DFT results

crystal; space group; case; method; remark; result; experiment
Zn4Ag5W; P4/mmm; -; PET-OMat-S (machine-learned potential); -; "shear modulus (VRH average) 23.27 GPa; VRH Young's modulus 64.71 GPa; stiffness matrix element C11 185.8 GPa; stiffness matrix element C12 45.17 GPa; stiffness matrix element C13 82.42 GPa; stiffness matrix element C33 109.0 GPa"; -
Al2Te3; Imm2; -; DFT (PBEsol); -; "volumetric mass density 4.634 g/cm3; average distance from each atom to its closest neighbor 2.599 Å; cell length a 4.153 Å; b-axis lattice constant 12.51 Å; c-axis lattice parameter 6.025 Å; average Al-site bond length (4 nearest neighbors) 2.641 Å"; Al2Te3 (phase not stated): density 4.5 g/cm³ (300 K)
KBe2BO3Cl2; R32; -; DFT (PBEsol); -; V/N 16.3 Å³/atom; -
FeCo2NiPd; P-1; P-1 order with 60% unlike pairs; WC; -; "DOS within ~0.4 eV of E_F 1.014 states/eV per atom; near-E_F spin polarization -61.49 %; largest single-site spin moment (m_max) 2.687 μB"; -
Al4RuRh2; R3m; -1% (0001) biaxial strain; r2SCAN meta-GGA; doubtful: the average over energy may be far from the value at the Fermi level itself, and can even change the other way; DOS within ~0.2 eV of E_F 0.556 states/eV per atom; -
γ-MgH2; -; +1.6% uniaxial deformation along [010]; TM; -; V/N 9.6 Å³/atom; unstrained MgH2 (P42/mnm): volume 10.27 Å³/atom (diffraction)
Hf4SnS9Se; P3m1; at 8 GPa; r²SCAN+D3(BJ); -; electron band mass 0.49 mₑ; -
Ca5SrSe6; C2/m; -; PET-OMat-S (machine-learned potential); -; lowest zone-center optical phonon frequency (negative if imaginary) 95.77 1/cm; -
ZnLiSrAs2; I-4m2; -; DFT (PBEsol); -; DOS within ~0.2 eV of E_F 0.379 states/eV per atom; -
NbLaSr2O6; C2/m; -; vdW-DF2; -; hole effective mass (harmonic mean over directions) 3.276 mₑ; -
Fe6BSi2; P-62m; -; HSEsol; -; calculated energy gap 0.00 eV; -
V2Ba2O5; P4/mmm; -; r2SCAN meta-GGA; -; DOS within ~0.2 eV of E_F 0.441 states/eV per atom; -
Ca2CuAgNiO2S2; I-4m2; -; PBEsol+DMFT; -; calculated energy gap 0.65 eV; -
BaLaS2H; P4/nmm; -; WC; doubtful: the gap is so narrow that the bands may be crossed or inverted; calculated min. direct gap 0.224 eV; -
C10H2F4O2Se; P-1; -; HSE06+D3; -; calculated energy gap 4.01 eV; -
GaY3O6; Cmc2_1; +2.4% uniaxial deformation along [100]; mBJ; -; calculated min. direct gap 5.858 eV; unstrained GaY3O6 (Cmc21): band gap 5.49 eV (powder, UV-visible absorption)